r2SCAN run on cubic Zr3In (Pm-3n), (221) facet finished: surface energy per unit area = 1.78 J/m2
r2SCAN run on orthorhombic Ta5Ni35CuIn5Te4 (Amm2) finished: formation enthalpy = -0.19 eV/atom
r2SCAN+rVV10 run on monoclinic Li2CdSnS4 (C2/m) finished: cell volume per atom = 23.0 Å³/atom [lab value: Li2CdSnS4 (Pmn21): volume 22.48 Å³/atom (296 K, diffraction)]
r2SCAN run on rhombohedral Zn2GeO4 (R-3) finished: density = 4.78 g cm⁻³, formation energy with respect to competing phases = 8 meV per atom, cohesive energy per atom = 4.34 eV/atom [lab value: density 4.82 g/cm³ (hexagonal)]
HSE06 run on tetragonal SrPdSe (I4/mmm) finished: theoretical minimum vertical gap between the valence and conduction bands = 1.31 eV, theoretical electronic band gap E_g with SOC included = 0.72 eV
r2SCAN+rVV10 run on rhombohedral MoN2 (R-3m) finished: density = 7.26 g cm⁻³, formation energy with respect to competing phases = 281 meV per atom, cohesive energy per atom = 5.40 eV/atom, N(E_F) = 0.32 per eV per atom
r2SCAN run on tetragonal Lu5Co4Ge10 (P4/mbm) finished: G-modulus = 63 GPa, Young's modulus of elasticity = 161 GPa
r2SCAN+U run on orthorhombic CrBO3 (Pnma) finished: α_V/3 (r2SCAN+U, full QHA, 300 K) = 4.6 10⁻⁶/K, r²SCAN+U fraction of the positive part of CTE(300 K) compensated by modes with γ_i < 0 = 0.00 % [lab value: CrBO3 (R-3c): linear thermal expansion coefficient 6 10⁻⁶/K (powder, 295 to 903 K, high-temperature X-ray diffraction)]
r2SCAN run on rhombohedral Y6Hf5N9 (R-3m) finished: cell volume per atom = 14.5 Å³/atom
r2SCANh run on tetragonal Zn15Sn8GeSi8P32 (P-4) finished: net magnetic moment μ = 0.00 μB/atom
r2SCAN+rVV10 run on trigonal Cs4Hf5O12 (P-3m1), (0001) facet finished: ionization potential (IP) = 4.15 eV
r2SCAN+rVV10 run on cubic K2HgSe (Fm-3m) finished: formation enthalpy = -0.93 eV/atom
r2SCAN+rVV10 run on orthorhombic KAgS (Cmcm) finished: bulk modulus K = 24 GPa
r2SCAN+rVV10 run on LiCdGaO3 (R-3m) finished: formation energy with respect to competing phases = 229 meV per atom
r2SCAN run on hexagonal La3Mg3Ni2Cu (P-62m) finished: net magnetic moment μ = 0.00 μB/atom
r2SCAN run on hexagonal Mn3Fe3BP2 (P-62m) finished: net magnetic moment μ = 1.61 μB/atom
HSE06 run on α-Pb3V2O8 finished: theoretical minimum vertical gap between the valence and conduction bands = 4.08 eV, theoretical electronic band gap E_g with SOC included = 3.89 eV
PBEsol run on L21 Fe2TiAl, compare: mixture finished: PBEsol equilibrium volume = 11.93 Å³/atom, PBEsol formation energy = -0.474 eV/atom, highest PBEsol on-site magnetic moment = 0.57 μ_B
r2SCAN run on OsBeSi (Pnma), (210) surface finished: work function φ = 4.88 eV
r2SCAN run on monoclinic Mg3Os2O8 (C2/m), (100) facet finished: surface energy per unit area = 1.16 J/m2
r2SCAN+rVV10 run on orthorhombic Pd8Au7In3 (Cmmm) finished: cell volume per atom = 16.4 Å³/atom
r2SCAN run on Dy3Ni6Si2 (Im-3m), interstitial H (remark: 4f moments left out) finished: binding energy (BE) of one additional H atom = 1.02 eV, lattice volume expansion due to a single hydrogen interstitial = -0.5 Å^3, H-induced change in net cell magnetic moment (one atom added) = 0.00 μ_B
HSE06 run on monoclinic Hg36O35(O3) (C2) finished: theoretical band gap = 2.99 eV
r2SCAN run on tetragonal Li8SrPb3Ge4S16 (I-4m2) finished: bulk modulus K = 45 GPa
r2SCAN run on monoclinic MoB2O6 (C2) finished: net magnetic moment μ = 0.00 μB/atom
r2SCAN for the defects, against the other code's G0W0 band edges run on tetragonal Sc2Si2O7 (P4_12_12) finished: Fermi-level limit for hole doping measured upward from the one-shot GW valence band top = 2.61 eV
r2SCAN run on MnFe3 (P4/mmm), neutral Fe vacancy finished: change in total supercell magnetisation on introducing a vacancy = 3.03 μ_B
r2SCAN run on trigonal Co6GeSi (P-3m1) finished: maximum local magnetic moment = 1.52 μ_B, magnetization = 1.11 T, magnitude of the spin polarisation P at the Fermi energy = 40 %, FM stabilisation energy against the most favourable competing order = 19 meV per magnetic atom
r2SCAN run on monoclinic CsRbHf4Zr4N10 (P2/m) finished: formation enthalpy = -1.67 eV/atom
PBEsol run on tetragonal Li3VO4 (I-42m) finished: cell volume per atom = 10.5 Å³/atom [lab value: Li3VO4 (Pmn21): volume 10.65 Å³/atom (diffraction)]
r2SCAN run on Ga16Al15Si2As31 (R3m), (11-20) surface finished: surface energy per unit area = 1.01 J/m2
r2SCAN run on monoclinic SrLaMgTaO6 (Pc), (001) facet (remark: may be polar) finished: surface energy per unit area = 1.51 J/m2